Calculated properties

DFT-PBE run on AlGaO3 (Cm, monoclinic), biaxially strained by -1.6% in the (001) plane finished: lattice constant a = 11.99 Å, lattice constant b = 2.963 Å, lattice constant c = 5.844 Å, density = 4.766 g/cm³, mean distance to the nearest neighbour = 1.834 Å, shortest distance from Ga to its first shell of neighbours = 1.832 Å
DFT-PBE run on Hf3ZrC4 (R-3m), -1.5% uniaxial strain along [0001] finished: lattice constant a = 3.311 Å, lattice constant c = 31.85 Å, density = 11.12 g/cm³, mean distance to the nearest neighbour = 2.324 Å, shortest distance from C to its first shell of neighbours = 2.320 Å, longest distance from C to its first shell of neighbours = 2.342 Å
DFT (r2SCAN) run on Al4As2NP (Cm, monoclinic), biaxially strained by +3% in the (001) plane finished: lattice constant a = 14.18 Å, lattice constant b = 3.869 Å, lattice constant c = 6.419 Å, density = 3.271 g/cm³, mean distance to the nearest neighbour = 2.184 Å, shortest distance from P to its first shell of neighbours = 2.324 Å
DFT-PBEsol run on In2Se4Zn (I-4, tetragonal), biaxially strained by -1% in the (001) plane finished: lattice constant a = 5.619 Å, lattice constant c = 11.62 Å, density = 5.532 g/cm³, mean distance to the nearest neighbour = 2.496 Å, shortest distance from Se to its first shell of neighbours = 2.454 Å, longest distance from Se to its first shell of neighbours = 2.605 Å [experimental value: unstrained In2Se4Zn (I-4): a = 5.71 Å; unstrained In2Se4Zn (defect chalcopyrite, I-4): density = 5.44 g/cm³]
DFT (r2SCAN) run on o-PRuZr, uniaxial strain ε = +0.5% along [001] finished: lattice constant a = 6.444 Å, lattice constant b = 3.872 Å, lattice constant c = 7.352 Å, density = 8.083 g/cm³, mean distance to the nearest neighbour = 2.516 Å, shortest distance from P to its first shell of neighbours = 2.399 Å [experimental value: PRuZr (Pnma): a = 6.401, b = 3.868, c = 7.32 Å (on the paper's own axes)]
PBE+D3(BJ) run on P4S5Se (Cm, monoclinic), external pressure of 0.5 GPa finished: lattice constant a = 12.56 Å, lattice constant b = 3.413 Å, lattice constant c = 8.734 Å, density = 3.225 g/cm³, mean distance to the nearest neighbour = 2.237 Å, shortest distance from Se to its first shell of neighbours = 2.425 Å
DFT-PBE run on Ge6SeSnTe6 (Cm, monoclinic), uniaxial strain ε = +1.5% along [100] finished: lattice constant a = 7.803 Å, lattice constant b = 4.229 Å, density = 5.818 g/cm³, mean distance to the nearest neighbour = 2.815 Å, shortest distance from Te to its first shell of neighbours = 2.828 Å, longest distance from Te to its first shell of neighbours = 3.350 Å
DFT (r2SCAN) run on YScAl4N6 (Cm), +0.75% biaxial strain in the (001) plane finished: lattice constant a = 15.79 Å, lattice constant b = 3.036 Å, lattice constant c = 5.344 Å, density = 4.478 g/cm³, mean distance to the nearest neighbour = 2.067 Å, shortest distance from Sc to its first shell of neighbours = 2.151 Å
DFT-PBE run on BiPd (Cmc21) finished: lattice constant a = 8.923 Å, lattice constant b = 7.321 Å, lattice constant c = 10.77 Å, density = 11.91 g/cm³, mean distance to the nearest neighbour = 2.899 Å, shortest distance from Bi to its first shell of neighbours = 2.892 Å [experimental value: a = 8.707, b = 7.203, c = 10.662 Å (diffraction, on the paper's own axes); BiPd (sobolevskite, P63/mmc): density = 11.88 g/cm³ (X-ray density)]
DFT-PBEsol run on C2NbTa (P-1, triclinic) finished: lattice constant a = 3.144 Å, lattice constant b = 5.442 Å, lattice constant c = 5.448 Å, density = 11.26 g/cm³, mean distance to the nearest neighbour = 2.216 Å
rev-vdW-DF2 run on AlBN2 (P3m1) finished: lattice constant a = 2.799 Å, lattice constant c = 14.41 Å, density = 3.353 g/cm³, mean distance to the nearest neighbour = 1.716 Å
DFT (r2SCAN) run on Pb2STe (Pmm2), -1.5% biaxial strain in the (100) plane finished: lattice constant a = 4.464 Å, lattice constant b = 6.188 Å, lattice constant c = 4.539 Å, density = 7.604 g/cm³, mean distance to the nearest neighbour = 2.977 Å, shortest distance from S to its first shell of neighbours = 2.848 Å
DFT-PBEsol run on B2 AlCo, external pressure of 12 GPa finished: lattice constant a = 2.771 Å, density = 6.703 g/cm³, mean distance to the nearest neighbour = 2.400 Å, shortest distance from Al to its first shell of neighbours = 2.400 Å, longest distance from Al to its first shell of neighbours = 2.400 Å, change in volume = -5.354 % [experimental value: AlCo (β, Pm-3m) at ambient pressure: a = 2.854 Å; AlCo (Pm-3m) at ambient pressure: density = 6.04 g/cm³]
DFT (LDA) run on Mg3Zn5O8 (Pm) finished: lattice constant a = 7.555 Å, lattice constant b = 3.224 Å, lattice constant c = 7.555 Å, density = 4.781 g/cm³, mean distance to the nearest neighbour = 1.948 Å, β of the conventional cell = 94.97 °
DFT-PBE run on Li3PS4 (I-42m, tetragonal), biaxially strained by +0.75% in the (110) plane finished: lattice constant a = 5.585 Å, lattice constant c = 10.27 Å, density = 1.867 g/cm³, mean distance to the nearest neighbour = 2.216 Å, shortest distance from Li to its first shell of neighbours = 2.419 Å, longest distance from Li to its first shell of neighbours = 2.575 Å
DFT-PBE run on Hf3Sc (P6_3/mmc, hexagonal), uniaxial strain ε = -0.8% along [0001] finished: lattice constant a = 6.450 Å, lattice constant c = 5.006 Å, density = 10.69 g/cm³, mean distance to the nearest neighbour = 3.119 Å, shortest distance from Sc to its first shell of neighbours = 3.121 Å, longest distance from Sc to its first shell of neighbours = 3.225 Å